formula  space group  system  theory  remark  result  lab value
ordered PbS₀.₄Se₀.₄Te₀.₂  C2/m  -2.25% strain along [010], no Poisson relaxation  evGW0@r²SCAN  -  computed direct band gap 0.664 eV  -
BaFePtO₆  P3̄1c  ferromagnetic configuration  WC  -  DOS near EF (about ±0.4 eV) 0.509 states/eV per atom; spin polarization ratio near the Fermi energy 23.83 %; largest atomic spin magnetic moment 1.959 Bohr magnetons  -
Co₃PtCu₄  P2/m  -0.8% (001) biaxial strain  PBEsol  -  mean atomic volume 11.5 Å3/atom  -
Co₂Ge  Pnma  ferromagnetic configuration  PBEsol  -  unit cell dimension a 4.950 Å; lattice parameter b 3.767 Å; unit cell dimension c 7.131 Å; mass density 9.515 g cm⁻³; average nearest-neighbor distance ⟨dNN⟩ 2.342 Å  Co2Ge (hexagonal, P63/mmc): density = 8.91 g/cm³; Co2Ge (orthorhombic Co2Si-type, Pnma): a = 5.02, b = 3.82, c = 7.26 Å (XRD, on the paper's own axes)
HfZr₄Hg  P4/mmm  fixed HfZr₄Zn cell  LDA  -  DOS near EF (about ±0.2 eV) 0.956 states/eV per atom  -
YGeTaO6  P42nm  -  PBEsol  without LO-TO splitting  highest optical phonon frequency at Γ 811 cm^-1  -
Mn₂Pt₃Ni₃  Cm  -  r²SCAN  not the ground state  mass density 13.40 g cm⁻³; average nearest-neighbor distance ⟨dNN⟩ 2.550 Å; unit cell dimension a 16.99 Å; lattice parameter b 2.724 Å; unit cell dimension c 4.682 Å; ∠(a, c) of the conventional cell 94.75 °  -
VRh  P4/mmm  at 3 GPa  PBEsol  -  mean atomic volume 13.0 Å3/atom  VRh (P4/mmm) at ambient pressure: volume = 13.58 Å³/atom (diffraction)